Compound; Space group; System; Method; Remark; Result
rhombohedral Ru₅Sr₆O₁₈; R3̄; -; r²SCAN; -; V/N 12.5 Å^3/atom
LiCuMg2Te3; Cmcm; -; r²SCAN; -; ΔHf -0.80 eV per atom
monoclinic Ge₁₂Sb; C2/m; -; r²SCAN+rVV10; -; "crystallographic density Dx 5.35 g/cc; formation energy ΔEcp relative to the most competing phases 67 meV atom⁻¹; E_coh 3.90 eV per atom; N(EF) 0.03 per eV per atom"
orthorhombic Mo₂P(013) slab; Pnma; -; r²SCAN; -; surface formation energy 1.79 J/m²
tetragonal AgNb(001) slab; P4/nmm; -; r²SCAN; -; work function φ 4.21 eV
monoclinic Al₂ZnTe₂Se₂(001) slab; C2; -; r²SCAN+rVV10; -; surface formation energy 0.57 J/m²
NbSi; Pnma; -; r²SCAN; -; V/N 15.4 Å^3/atom
CsNdTe2; R-3m; -; vdW-DF-cx; 4f moments left out; net magnetic moment μ 0.00 Bohr magnetons per atom
defect chalcopyrite Al₂ZnTe₄; -; hydrogen in an interstitial position; r²SCAN, against HSE06's band edges; -; "depth of the donor charge transition level from the CBM 1.38 eV; acceptor level position above Ev 1.13 eV; deepest defect transition level, from the nearer of the VBM and CBM 1.13 eV; E_f(H_i⁺) at the VBM referenced to H₂(g) 0.71 eV"
orthorhombic TiHf₅Te₄; Cmmm; -; r²SCAN+D4; -; ΔHf -0.69 eV per atom
cubic AlLiC; F4̄3m; -; DD-r²SCANH; -; Eg^dir − Eg (DD-r2SCANH) 2.84 eV
BaZnBe2O4; P-62c; -; r²SCAN; -; "crystallographic density Dx 4.88 g/cc; formation energy ΔEcp relative to the most competing phases 41 meV atom⁻¹; E_coh 5.37 eV per atom"
rhombohedral Ta₂Hf₅C₆O₂; R3̄m; -; r²SCAN; -; "shear modulus of elasticity 121 GPa; Young's modulus E 283 GPa"
monoclinic GdCa₆CsF₁₆; Cm; -; a learned potential, on a structure that the potential relaxed and DFT didn't; -; "V_MLIP (MLIP-relaxed geometry, not DFT-relaxed) 13.46 Å^3/atom; formation energy from a machine-learning potential on its own relaxed structure without DFT relaxation -4.101 eV per atom; ΔE_MLIP vs. competing phases (MLIP-relaxed, not DFT-relaxed) 82 meV atom⁻¹"
tetragonal Ni₄YAs₂(221) slab; P4₂/mnm; NM calculation; r²SCAN; -; surface formation energy 1.43 J/m²
tetragonal Cu₂PoO₄; I4₁/a; -; r²SCAN; -; net magnetic moment μ 0.00 Bohr magnetons per atom
monoclinic TiZr₂Pb₃O₁₂; P2/c; -; r²SCAN+rVV10; -; "crystallographic density Dx 7.76 g/cc; formation energy ΔEcp relative to the most competing phases 30 meV atom⁻¹; E_coh 5.67 eV per atom"
defect chalcopyrite Ga₂ZnS₄; -; -; a hybrid's calculation of manganese's light (HSE06 ΔSCF on r²SCAN+U's structure, scaled to measurement); -; Mn²⁺ photoluminescence (PL) energy 2.1 eV
monoclinic Mn₂Ca₂N₃; C2/m; -; r²SCAN; -; net magnetic moment μ 0.00 Bohr magnetons per atom
tetragonal ReTi₁₅La₁₆Ge₁₆; I4̄2m; -; PBEsol; -; net magnetic moment μ 0.00 Bohr magnetons per atom
LiCuGa2O4; P-3m1; -; r²SCAN; -; V/N 9.8 Å^3/atom
triclinic Ni₉O₁₄; P1̄; -; r²SCAN+U; -; formation energy ΔEcp relative to the most competing phases 69 meV atom⁻¹
hexagonal Ni₂BaP₄; P6₂22; -; r²SCAN; -; V/N 17.5 Å^3/atom
Mg3CH3Br5; P31m; -; r²SCAN+rVV10; -; ΔHf -1.11 eV per atom
trigonal GeAs₄Te₇; P3̄m1; -; r²SCAN+rVV10; -; ΔHf 0.00 eV per atom
tetragonal SnGe₄Si₅; I4̄; -; r²SCAN; -; net magnetic moment μ 0.00 Bohr magnetons per atom
Rb3Rh2I9; P63/mmc; (10-10) surface, against: TiO2; r²SCAN+rVV10; about 0.3 eV more on a face of like energy; "IE (semilocal DFT) 5.37 eV; semilocal EA 4.35 eV"
Sc4Hf3ZrFe16; Cmm2; -; r²SCAN; -; "largest local moment 2.49 μ_B; magnetization 0.93 T; spin polarization ratio at the Fermi energy (absolute value) 5 %; magnetic energy difference ΔE = E_other − EFM (lowest-energy other order) 179 meV per magnetic atom"
orthorhombic Hf₆N₂Po; C222₁; -; r²SCAN; -; "crystallographic density Dx 13.40 g/cc; formation energy ΔEcp relative to the most competing phases 92 meV atom⁻¹; E_coh 6.49 eV per atom; N(EF) 0.38 per eV per atom"
tetragonal Al₂TiGe; I4/mmm; -; LDA; -; net magnetic moment μ 0.00 Bohr magnetons per atom
tetragonal Ti₂Bi₂O₇; I4̄2d; -; PBEsol; -; "crystallographic density Dx 7.43 g/cc; formation energy ΔEcp relative to the most competing phases 23 meV atom⁻¹"
tetragonal Sn₂Ir₄Ru₄Pr₃CsSi₆; P4̄m2; -; r²SCAN; -; "shear modulus of elasticity 54 GPa; Young's modulus E 133 GPa"